First-principles data

formula & space group & case & functional & remark & volume [Å³/atom] & expt. \\
\hline
wurtzite AlN & P63mc & - & MACE-MPA-0+D3(BJ) (machine-learned potential) & - & 10 & volume 10.43 Å³/atom (diffraction) \\
PtPd3Ge2Si2 & Pm & - & PET-MAD-S 1.6 (machine-learned potential) & - & 16 & - \\
Ba$_{3}$SrZr$_{2}$O$_{8}$ & No. 38 & +1.5% uniaxial strain parallel to [001] & SevenNet-l3i5 (machine-learned potential) & - & 17 & - \\
ZnN$_{2}$O$_{6}$ & No. 205 & - & GGA-PBEsol & - & 12 & - \\
Ag & Im-3m & - & r²SCAN & - & 17 & Ag (Fm-3m): volume 16.87 Å³/atom (diffraction) \\
WMoS$_{2}$Se$_{2}$ & No. 160 & - & GFN1-xTB (tight binding) & - & 18 & - \\
MnCo$_{6}$Pt & No. 123 & +2% uniaxial strain parallel to [110] & GGA-PBEsol & doubtful & 11 & - \\
TiSn$_{3}$S$_{6}$Se$_{2}$ & No. 8 & ε$_{biax}$ = -2.4% in the (001) plane & PET-MAD-S 1.6+D3(BJ) (machine-learned potential) & - & 22 & - \\
In$_{2}$GaAlO$_{6}$ & No. 146 & - & GGA-PBE & - & 11 & - \\
Mg$_{3}$ZnO$_{4}$ & No. 12 & - & rigid-ion Morse (force field) & - & 9 & - \\
NbNF & No. 31 & - & r²SCAN & - & 13 & - \\
potassium niobate (KNbO$_{3}$) & No. 38 & initial space group Amm2 & GGA-PBEsol & - & 13 & volume 12.94 Å³/atom (diffraction) \\